Computed values

* rhombohedral CrVS3 in R-3: HSE06 calculated direct band gap 1.52 eV
* orthorhombic CaCuAsO4 in Imma: HSE06 calculated direct band gap 2.99 eV, calculated band gap with SOC 2.99 eV
* cubic Cs2HfCl6 in Fm-3m: HSE06 calculated direct band gap 5.53 eV, calculated band gap with SOC 5.44 eV, calculated min. direct gap (incl. SOC) 5.44 eV [lab value: optical gap = 5.6 eV (powder, photoluminescence excitation maximum of the intrinsic 375 nm emission)]
* triclinic C12H8AgN3O5 in P-1: HSE06 calculated direct band gap 1.58 eV, calculated band gap with SOC 1.58 eV
* tetragonal Ca3Ti2O7 in I4/mmm: HSE06 calculated direct band gap 3.85 eV, calculated band gap with SOC 3.40 eV [lab value: Ca3Ti2O7 (Cmc21): band gap = 3.94 eV (single crystal, 300 K, optical absorption)]
* orthorhombic KB3N2H12 in Cmcm: r2SCAN calculated direct band gap 5.82 eV
* Bi2Al4O9 in Pbam: GW (G0W0@r2SCAN) calculated direct band gap 4.87 eV, renormalisation factor Z at the valence-band maximum 0.79, QP renormalization factor Z_CBM 0.84, calculated band gap with SOC 4.69 eV, calculated min. direct gap (incl. SOC) 4.69 eV
* tetragonal Sr2YFe3O8 in P4/mmm: HSE06 calculated direct band gap 2.86 eV
* tetragonal NiHfAsO6 in P4_2nm: r2SCAN+U calculated direct band gap 0.28 eV, calculated band gap with SOC 0.07 eV
* monoclinic KTlPu2Cl8 in P2/m: HSE06 calculated direct band gap 3.05 eV
* monoclinic CaAl2Br8 in C2/c: r2SCAN+rVV10 calculated direct band gap 4.65 eV
* orthorhombic TlH2SCl in Pmma: HSE06 calculated direct band gap 3.62 eV, calculated band gap with SOC 3.23 eV, calculated min. direct gap (incl. SOC) 3.23 eV